DFT results

* B19 TiPd, (100) in-plane biaxial strain of +1.2%: BEEF-vdW volume 16 Å³/atom; vs expt.: unstrained TiPd (Pm-3m): volume = 16.08 Å³/atom (diffraction)
* trigonal BaSi$_2$ in P$\bar{3}$m1, under 1 GPa pressure: HSE03 volume 25 Å³/atom; vs expt.: BaSi2 (P-3m1) at ambient pressure: volume = 25.20 Å³/atom (diffraction)
* trigonal Hf$_4$ZrS$_9$Te in P3m1, uniaxial strain ∥ [11$\bar{2}$0]: +1.5%: HSE06+D3(BJ) volume 22 Å³/atom
* tetragonal Bi$_2$O$_2$Se in I4/mmm, uniaxial strain ∥ [001]: +1.5%: PET-MAD-S 1.6 (machine-learned potential) volume 19 Å³/atom; vs expt.: unstrained Bi2O2Se (I4/mmm): volume = 18.49 Å³/atom (diffraction)
* cubic nickel manganese germanide (Ni$_4$MnGe$_3$) in Im$\bar{3}$m: HSE (remark: not the ground state) volume 12 Å³/atom
* tetragonal AlB$_2$N$_3$ in I$\bar{4}$m2, under 1.5 GPa pressure: LAK volume 7 Å³/atom
* cubic Ag$_3$AsSe$_4$ in P$\bar{4}$3m: HSE volume 27 Å³/atom
* manganese tungsten oxide in P-1, No. 2: GGA-PBEsol (remark: not the ground state; doubtful: it relaxed to a cell whose proportions differ from the given one's by over 8%) volume 11 Å³/atom; vs expt.: MnWO4 (P2/c): volume = 11.58 Å³/atom (diffraction)
* Rb2SnBrI3 in Immm: r²SCAN volume 47 Å³/atom
* AgCuIn2Bi2 in F222: optB88-vdW volume 24 Å³/atom
* monoclinic Cd$_2$Si$_2$As$_3$N in C2: r²SCAN volume 20 Å³/atom
* rhombohedral HgBe$_4$Se$_2$Te$_3$ in R3m: r²SCAN volume 23 Å³/atom
* rhombohedral PdAu intermetallic in R$\bar{3}$m: GGA-PBEsol volume 16 Å³/atom
* tetragonal lithium barium sulfide (Li$_2$BaS$_2$) in I4/mmm: SCAN+rVV10 volume 20 Å³/atom
* cubic magnesium cadmium oxide (MgCd$_3$O$_4$) in P$\bar{4}$3m: HSE volume 15 Å³/atom
* cubic beryllium mercury telluride (Be$_3$HgTe$_4$) in P$\bar{4}$3m: GFN1-xTB (tight binding) volume 24 Å³/atom
* tetragonal BeHgGeTe$_4$ in I$\bar{4}$: GGA-PBEsol volume 29 Å³/atom
* InAlTe3 in C2/m: HSE06+D3(BJ) volume 31 Å³/atom
* monoclinic sodium gallium arsenide (NaGaAs) in C2/m: HSE volume 23 Å³/atom
* orthorhombic TiSi$_4$C$_5$ in Imm2: GGA-PBEsol volume 11 Å³/atom
* orthorhombic AlB$_4$N$_5$ in Imm2, under 3 GPa pressure: PET-OMat-S (machine-learned potential) volume 7 Å³/atom
* tetragonal silver gold indium antimonide (AgAu$_2$InSb$_2$) in P$\bar{4}$m2: GGA-PBEsol volume 23 Å³/atom
* orthorhombic CdHg$_3$STe$_3$ in Amm2: OFR2 volume 32 Å³/atom
* tetragonal hafnium tantalum silicide (HfTaSi) in P4/nmm: r2SCAN+SOC volume 18 Å³/atom
* monoclinic Ag$_2$BiAsO$_6$ in C2, uniaxial strain ∥ [100]: -1.2%: r²SCAN volume 14 Å³/atom
* orthorhombic calcium zirconium niobium boride (CaZrNb$_2$B$_8$) in Immm: r2SCAN+SOC volume 10 Å³/atom
* NaCl-type NaBr: PET-OMat-S+D3(BJ) (machine-learned potential) volume 26 Å³/atom; vs expt.: volume = 26.65 Å³/atom (305 K, diffraction)
* Hg5ZnSe2Te4 in P3m1: r2SCAN+rVV10 volume 32 Å³/atom
* 9R-BaRuO$_3$ in R$\bar{3}$m: PET-OMat-S (machine-learned potential) volume 14 Å³/atom; vs expt.: volume = 13.78 Å³/atom (diffraction)
* tetragonal YAu$_2$Mg$_2$ intermetallic in I4/mmm: MS-B86bl volume 22 Å³/atom
* Ga4NP2As in I-42m: HSE volume 18 Å³/atom
* monoclinic gallium indium bismuth antimonide (Ga$_3$In$_2$Bi$_3$Sb$_2$) in C2: PET-OMat-S (machine-learned potential) volume 35 Å³/atom